C4H6O2S2 (P-1): calculated and measured properties

Volume: calculated: rVV10 10.49 Å³/atom; r²SCAN+D3(BJ) 10.45 Å³/atom; PET-MAD-S 1.6+D3(BJ) (machine-learned potential) 10.71 Å³/atom; r²SCAN+D4 10.58 Å³/atom; r²SCAN+rVV10 10.35 Å³/atom; PET-OMAD-S+D3(BJ) (machine-learned potential) 9.924 Å³/atom; HSE06+D3 10.85 Å³/atom | lab: 10.92 Å³/atom (153 K, diffraction)